compound; symmetry; case; functional; volume [Å3/atom]; experiment
NbNO5; P4/nmm; -; MS1; 11.0; -
ReMoVSe5Te; Cm; -; rev-vdW-DF2; 21.2; -
Mg6ZnGa2; P-62m; -; DFT (r2SCAN); 19.4; -
TiAl4; I4/m; -; DFT (r2SCAN); 15.9; -
CH7N7O4; Pc; -; r2SCAN+D3(BJ); 8.9; volume 9.59 Å³/atom (293 K, diffraction)
Bi2SbTe3; P-3m1; -1.5% uniaxial strain along [0001]; PET-OMat-S+D3(BJ) (machine-learned potential); 32.9; -
W2Ti2STe7; P3m1; -; r2SCAN+rVV10; 25.7; -
CdMgS2; Cmc2_1; -; DFT (PBEsol); 22.1; -
Fe4Pt5Ni; P4/mmm; at 1.5 GPa; BEEF-vdW; 14.0; -
AgAuGa2Se4; Aem2; -; PET-MAD-S 1.6 (machine-learned potential); 25.0; -
Ag4WO5; I4/m; -1% biaxial strain in the (001) plane; PET-OMat-S (machine-learned potential); 14.5; -
In5As3S3; Pmm2; -; DFT (PBEsol); 28.2; -
In6WO12; R-3; +1.6% biaxial strain in the (10-10) plane; hybrid DFT (HSE06); 12.5; unstrained In6WO12 (R-3): volume 12.19 Å³/atom (diffraction)
C16H28N2O2Zn; C2; -; HSE06+D3; 8.6; volume 8.84 Å³/atom (110 K, diffraction)
La5Cd2Sn; I4/mcm; -; PET-OMat-S (machine-learned potential); 32.4; -
Rb2MoWCl12; R-3m; -; DFT (PBEsol); 27.4; -
NaLa2TaO6; P21/c; -; PET-OMAD-S (machine-learned potential); 14.1; -
C8H7Cl4N2O2; P2_1/m; -; SCAN+rVV10; 11.3; volume 11.99 Å³/atom (100 K, diffraction)
Rb2NaBi; P6_3/mmc; -; DFT (r2SCAN); 43.6; -
A15 Ti3Ir; -; +1% uniaxial strain along [001]; r2SCAN+SOC; 15.6; unstrained Ti3Ir (Pm-3n): volume 15.64 Å³/atom (diffraction)
Hf2TiSi2; C2/m; -; DFT (r2SCAN); 17.4; -
SrCuO2; Cmcm; at 5 GPa; PET-MAD-S 1.6 (machine-learned potential); 13.5; -
Sr5LaN4; C2/m; -0.5% biaxial strain in the (100) plane; DFT (PBEsol); 23.2; -
MoRh2Pt; Pmm2; +0.75% uniaxial strain along [010]; DFT (r2SCAN); 14.6; -